Task: estimate the r²SCAN result for WIr2Co (I4/mmm) (spins up-up-down-down) (remark: doubtful).
Answer: energy relative to the state initialized with parallel spins 71.22 meV per Co atom

Task: estimate the PET-OMat-S (machine-learned potential) result for As2Ca2Cl2OTi2 (I4/mmm, no. 139) ((001) biaxial strain, ε∥ = +1.5%, ε⊥ = 0).
Answer: strain energy 5.502 meV atom⁻¹ and direction-averaged in-plane stress σip (positive for tension) 2.893 GPa

Q: What does PET-OMat-S (machine-learned potential) give for CoCu5Pt6 (Immm, no. 71)?
A: The cell volume per atom is 14 Å³ per atom.

Q: What does SevenNet-0+D3(BJ) (machine-learned potential) give for C5H4I2OS2 (C2/c)?
A: The cell volume per atom is 15 Å³ per atom.

Task: estimate the r²SCAN result for La4SbSnTe2 (P2/m, no. 10).
Answer: mean bond length between the Sb site and its 6 nearest neighbours 3.241 Å

Task: estimate the mTASK result for CdMg4O6Zn (C2, no. 5) (uniaxial [010] strain of +2%, laterally clamped).
Answer: calculated direct band gap 3.971 eV

Task: estimate the HSE06 result for F6HgRb2Ru (Fm-3m, no. 225).
Answer: calculated bandgap energy 0.9 eV

Q: What does PBEsol give for Br6TiZn (Fm-3m, no. 225)?
A: The lowest q = 0 optical phonon frequency ν_opt (minus sign if imaginary) is -53.51 cm^-1.

Task: estimate the PBEsol+DMFT result for Ti4CrAlN2 (P-6m2).
Answer: largest persistent d-electron local moment in the paramagnet 3.038 μB and highest instantaneous on-site magnetic moment of the d electrons 3.466 μB

Task: estimate the r2SCAN+D3(BJ) result for C8H12S4 (P-1, no. 2) (pressurized to 0.5 GPa).
Answer: calculated direct band gap 1.629 eV

Task: estimate the SCAN+rVV10 result for FeMoV6 (Pm-3, no. 200).
Answer: DOS within ~0.2 eV of EF 0.986 states/eV per atom and ΔE relative to P4/mmm 68.57 meV atom⁻¹

Task: estimate the BEEF-vdW result for InNb2Ni2 (P4/mbm, no. 127).
Answer: DOS within ~0.2 eV of EF 0.923 states/eV per atom

Q: What does PET-OMat-S (machine-learned potential) give for HfNb3Pt4Si4 (Pm, no. 6)?
A: The cell volume per atom is 16 Å³ per atom.

Task: estimate the LAK result for AgC2N2Rb (R-3m, no. 166).
Answer: calculated bandgap energy 3.8 eV

Q: What does PBEsol give for Co3Ru (P-6m2, no. 187)?
A: The cell volume per atom is 11 Å³ per atom.

Task: estimate the MACE-MPA-0 (machine-learned potential) result for Nb2ZrGeO8 (I-42m).
Answer: cell volume per atom 11 Å³ per atom

Task: estimate the HSE06+D3 result for MgSn2O3 (C2/m).
Answer: lattice constant a 9.816 Å, b lattice parameter 5.386 Å, c-axis length 8.170 Å, volumetric mass density 5.113 g/cm^3, mean distance to the closest neighbouring atom 2.062 Å and lattice angle β of the conventional cell 111.4 degrees

Task: estimate the PBEsol result for Ga2Ni3Zn3 (Pmmm, no. 47).
Answer: cell volume per atom 12 Å³ per atom

Task: estimate the r2SCAN+D3(BJ) result for C9H11ClN2O (P-1, no. 2) (pressurized to 1 GPa) (remark: doubtful).
Answer: average electron effective mass 4.98 m0

Q: What does HSE06 give for high-temperature hexagonal Al2BaO4 ((0001) biaxial strain, ε∥ = +2.4%, ε⊥ = 0)?
A: The mean distance to the closest neighbouring atom is 1.926 Å, the shortest Al–neighbor distance in the first coordination shell is 1.744 Å and the distance from aluminum to the furthest atom in its first coordination sphere is 1.767 Å.

Q: What does r²SCAN give for Y2ScIrGa3Sn2 (Amm2)?
A: The lattice constant a is 4.251 Å, the b lattice parameter is 12.19 Å, the c-axis length is 7.303 Å, the volumetric mass density is 7.559 g/cm^3 and the mean distance to the closest neighbouring atom is 2.747 Å.

Task: estimate the PET-OMAD-S (machine-learned potential) result for Mo5Ti3 (Imm2, no. 44).
Answer: lowest q = 0 optical phonon frequency ν_opt (minus sign if imaginary) 97.17 cm^-1

Task: estimate the PBEsol+SOC result for TiAl3-type Pt3V (ferromagnetic (001) sheets with alternating magnetization).
Answer: DOS within ~0.4 eV of EF 0.974 states/eV per atom, maximum spin magnetic moment on a single atom 0.483 μB, largest orbital moment magnitude on any atom 0.033 μB and energy difference E − EFM (reference initialized as FM) -3.32 meV per V atom
In the lab, Pt3V (phase not stated) shows an ordered moment of 1 μB (for V, 1.7 K, atomically ordered).

Q: What does PET-MAD-S 1.6+D3(BJ) (machine-learned potential) give for NO2 (P-1) (at 1.5 GPa)?
A: The cell volume per atom is 12 Å³ per atom.
Experimentally, NO2 (P21/c) at ambient pressure has a volume of 13.54 Å³/atom (228 K, diffraction).